## zircon-type HfSiO4
AM05 results
remark: doubtful: it includes the strain energy of another functional's geometry
E_f: -3.18 eV per atom
observed: formation enthalpy -2050 kJ/mol, or -3.542 eV/atom (powder, 298 K, drop solution calorimetry)

## MgZn4S4Se (R3m), neutral F interstitial, 30-atom cell
r2SCAN results
computed max. energy gap near EF: 2.541 eV
computed energy gap between occupied and unoccupied states: 0.000 eV

## (110) half-Heusler TaFeSb surface, 14.7 Å film
PBEsol results
remark: doubtful: it includes the strain energy of another functional's geometry
surface energy per unit area: 2.35 J/m^2

## (10-10) rhombohedral ScInN2 surface (R-3m), 4.7 Å film
vdW-DF-C09 results
remark: doubtful: it includes the strain energy of another functional's geometry
surface energy per unit area: 2.86 J/m^2

## trigonal SnGe2SSe2 (P3m1)
PBEsol results
unit cell dimension a: 3.962 Å
c-axis length: 9.942 Å

## SnCrTe3, ultrathin sheet
PBE+U results
magnetization M: 0.60 μB/atom

## tetragonal CsLiCl2 (P4/nmm)
PBE results
atomic volume: 29.4 Å^3/atom

## orthorhombic NaLi2Ag2F5 (Imm2)
vdW-DF results
E_f: -2.30 eV per atom